Computed values

Within LDA, MgZnPb2As4 (magnesium zinc lead arsenide) in I-4 (+2.4% [100] uniaxial strain) is found to have a calculated E_gap of 0.00 eV.
Within LDA, HfSe (hafnium selenide) in F-43m is found to have a volume per atom of 25.0 Å^3/atom.
Within r2SCAN, Ti3Ru4Ir in R-3m is found to have a calculated E_gap of 0.00 eV.
I1 O6 Pt1 Rb1 in P312 was studied in N12-SX, where its calculated lowest direct band-gap energy E_dir equals 3.960 eV.
Within PET-OMAD-S (machine-learned potential), BaAg3Si in I4mm is found to have a c44 of 24.98 GPa, a ν_H of 0.353, an aggregate compressional wave velocity V_P of 3.592 km/s, a transverse elastic wave velocity in the polycrystal of 1.713 km/s and a θ_D^el of 203.8 K.
As2 Ga3 In1 Sb2 in R3m ((11-20) biaxial strain, ε = -3%) was studied in PET-OMat-S (machine-learned potential), where its volume per atom equals 27.4 Å^3/atom.
Al4 As1 In2 P3 Sb2 in C2 was studied in r2SCAN, where its volume per atom equals 25.3 Å^3/atom.
TiV2CN2 in P-3m1 was studied in r²SCAN+SOC, where its D(E) averaged from about 0.2 eV below to about 0.2 eV above E_F equals 0.612 states/eV per atom.
Cu3ZnN (copper zinc nitride) in Pm-3m was studied in SevenNet-0 (machine-learned potential), where its volume per atom equals 11.7 Å^3/atom.
Within PET-MAD-S 1.6 (machine-learned potential), K2LiF3 (potassium lithium fluoride) in C2/c is found to have a volume per atom of 15.8 Å^3/atom.
Na3LiSr2O4 (sodium lithium strontium oxide) in Cm ((100) biaxial strain, ε = -2%) was studied in MACE-MPA-0+D3(BJ) (machine-learned potential), where its strain-induced change in total energy equals 4.634 meV per atom and its average in-plane stress (tensile positive) equals -2.624 GPa.
ScClI2 in C2/m was studied in HSE06+D3, where its cell parameter a equals 7.193 Å, its b equals 11.77 Å, its c-axis length equals 7.390 Å, its D_calc equals 3.718 g/cm^3, its ⟨d_NN⟩ equals 2.688 Å and its lattice parameter β (conventional cell) equals 107.4 degrees.
Within HSE12s, Ti2Ag intermetallic in I4/mmm (-1% [001] uniaxial strain) (remark: without LO-TO splitting) is found to have a top zone-centre optical mode of 316 cm-1.
O in Cmcm (P = 3 GPa) was studied in r²SCAN+D4, where its calculated lowest direct band-gap energy E_dir equals 1.117 eV.
Mg2Bi3As (magnesium bismuth arsenide) in C2 (at the lattice parameters of Mg2Sb3As) was studied in HSE06, where its ⟨d_NN⟩ equals 2.701 Å and its mean Bi-site bond distance (CN = 4) equals 2.905 Å.
AgZnVO4 (silver zinc vanadium oxide) in I-4 ((100) biaxial strain, ε = +1.6%) was studied in HSE06, where its calculated E_gap equals 3.97 eV.
Within rVV10, Sn2PtTe6 (tin platinum telluride) in P-3m1 is found to have a volume per atom of 30.5 Å^3/atom.
Within HSE06, Ca2 In2 La4 O1 S1 in I4/mmm is found to have an E_f of -1.28 eV per atom.
CaHfO3 (calcium hafnium oxide) in R-3 was studied in PBEsol, where its static k value equals 13.9.
ZnHfN2 (zinc hafnium nitride) in P3m1 was studied in PBEsol, where its calculated lowest direct band-gap energy E_dir equals 2.528 eV.
Within HSE06, Ba2 O1 P2 Sr2 in I4/mmm is found to have a c13 of 24.21 GPa, a c33 of 91.75 GPa, a c44 of 24.66 GPa, a ν_H of 0.236, an aggregate compressional wave velocity V_P of 4.574 km/s and a transverse elastic wave velocity in the polycrystal of 2.688 km/s.
Within optB86b-vdW, TiAgZnGa intermetallic in P4mm is found to have an E_f of -0.20 eV per atom.
Ga3 In1 P1 Sb3 in P3m1 (at the lattice parameters of InGa3PAs3) was studied in HSE06, where its calculated E_gap equals 0.00 eV.
Within HSE06+D3(BJ), Hf1 Pt1 Se2 Te2 in Pm is found to have an E_f of -0.78 eV per atom.
Ti2Se (titanium selenide) in P63/mmc (at the lattice parameters of Hf2Se) was studied in LDA, where its calculated E_gap equals 0.00 eV.
Within vdW-DF2, Al2 N1 P1 in Pmn21 is found to have a CBM effective mass of 0.28 mₑ.
alpha-WO3 in P4/ncc ((001) biaxial strain, ε = +2%) was studied in PBEsol, where its volume per atom equals 14.0 Å^3/atom. Measurements on unstrained WO3 (P4/ncc) find a volume of 13.74 Å³/atom (diffraction).
Within MACE-MPA-0 (machine-learned potential), S1 Te1 Zn2 in P3m1 (+1% [11-20] uniaxial strain) is found to have a strain-induced change in total energy of 0.396 meV per atom and a uniaxial normal stress (compression negative) of 0.507 GPa.
BaCu2InS4 (barium copper indium sulfide) in I-42m was studied in r2SCAN, where its volume per atom equals 22.3 Å^3/atom.
Within SevenNet-0 (machine-learned potential), C7 Mo2 Si2 Ti3 in R3m ((0001) biaxial strain, ε = -2.25%) is found to have a volume per atom of 12.0 Å^3/atom.
CuSnBi in P63mc (at 2 GPa) was studied in HSE06 (remark: doubtful: it relaxed to a cell whose proportions differ from the given one's by over 8%), where its volume per atom equals 23.9 Å^3/atom.
HfTe (hafnium telluride) in P-6m2 was studied in RPA@r²SCAN, where its E_f equals -0.76 eV per atom.